When Sr4AsBr5 [C2/m] is calculated with PBEsol, the incompressibility is 17 GPa.
We ran r²SCAN+D3(BJ) on C17H10N5O8Se4 [P-1] and found that its incompressibility is 15 GPa.
When CuAl3P2Te2 [P-4m2, tetragonal] is calculated with PBEsol, the incompressibility is 72 GPa.
We ran MACE-MPA-0 (machine-learned potential) on AuPbBi [F-43m, cubic] and found that its incompressibility is 51 GPa.
We ran r2SCAN on CsMg3CdP3 [Pmm2] and found that its incompressibility is 33 GPa.
We ran SevenNet-0 (machine-learned potential) on CuIn5S4Se4 [P-42m, tetragonal] and found that its incompressibility is 30 GPa.
When Fe2NiPb [P4/mmm, tetragonal] is calculated with PET-OMat-S (machine-learned potential), the incompressibility is 108 GPa.
When Ti2Au2AlIn [P-4m2, tetragonal] is calculated with HSEsol+SOC, the incompressibility is 138 GPa.
We ran SevenNet-0 (machine-learned potential) on In4GaPSb4 [Imm2, orthorhombic] and found that its incompressibility is 39 GPa.
When CrOF2 [P4/mmm, tetragonal] is calculated with LDA (remark: not the ground state), the incompressibility is 157 GPa.
We ran PBEsol on LaBi [P4/mmm] and found that its incompressibility is 57 GPa. In experiments on LaBi (rock salt (B1), Fm-3m), the bulk modulus is 52 GPa (powder, high-pressure synchrotron XRD).
When Y4AuHg [P4/mmm, tetragonal] is calculated with MACE-MPA-0 (machine-learned potential), the incompressibility is 55 GPa.
When GaAl3P3As [P3m1, trigonal] is calculated with PBEsol+D3(BJ), the incompressibility is 88 GPa.
When Nb3Al2 [P4/mbm, tetragonal] is calculated with PET-MAD-S 1.6 (machine-learned potential), the incompressibility is 146 GPa.
When LiCa2AgCl6 [R3, rhombohedral] is calculated with PET-MAD-S 1.6 (machine-learned potential), the incompressibility is 33 GPa.
When Cu3BS4 [I-42m, tetragonal] is calculated with PET-OMat-S (machine-learned potential), the incompressibility is 95 GPa.
We ran PET-OMat-S (machine-learned potential) on MnPt2Ni4 [C2/m, monoclinic] and found that its incompressibility is 201 GPa.
When Mg5Zr4 [I4/mmm, tetragonal] is calculated with MACE-MPA-0 (machine-learned potential), the incompressibility is 51 GPa.
We ran MACE-MPA-0 (machine-learned potential) on Cr2TaNbC4 [P2/m, monoclinic] and found that its incompressibility is 277 GPa.
When BaPtPb [P2_13, cubic] is calculated with PET-MAD-S 1.6 (machine-learned potential), the incompressibility is 45 GPa.
When Mg4La4BiP3O2 [Amm2] is calculated with PBEsol, the incompressibility is 83 GPa.
When CuAl2 [I4/mmm, tetragonal] is calculated with EAM (force field), the incompressibility is 102 GPa. Measurements on CuAl2 (I4/mcm) find a bulk modulus of 117 GPa (powder, equation of state fit).
We ran WC on Li3Mg [Fm-3m, cubic] (on the lattice of Li3Tl) and found that its incompressibility is 26 GPa.
When Ni6Al5Pb [Cmmm, orthorhombic] is calculated with PBEsol, the incompressibility is 157 GPa.